Calculated properties

Br10ClIRb12 (C2/m) | PBEsol (remark: doubtful) | hole conductivity effective mass (directional harmonic mean): 1.197 m_e
Pb2SSe (R-3m) | HSE06@PBE | calculated energy band gap: 0.59 eV [experiment: PbS0.5Se0.5 (alloy, Fm-3m): band gap 0.33 eV (300 K)]
B2 AlPt (Pm-3m) | PBEsol | average volume per atom: 14.4 Å³ per atom
Al8TaTi3 (Imm2) | EAM (force field) (remark: without LO-TO splitting) | top zone-centre optical mode: 284 cm^-1
AlO4ScZn (R3m), biaxial ε∥ = +1%, (0001) plane | PBEsol (remark: without LO-TO splitting) | top zone-centre optical mode: 698 cm^-1
Au3Ge4PdSr2 (Ibam), Ibam ordering, 50% unlike pairs | optB88-vdW (remark: doubtful: it includes the strain energy of another functional's geometry) | formation energy per atom: -0.54 eV per atom
α-GeSe (Pnma) | GW (G0W0@PBEsol) | calculated energy band gap: 0.85 eV [experiment: band gap 1.1 eV (orthorhombic, indirect)]
ordered Zr0.375Ti0.625Si (Pmm2), at 4 GPa | PBE | longest Si–neighbour distance in the first coordination sphere: 3.196 Å | ΔV/V0: -3.246 %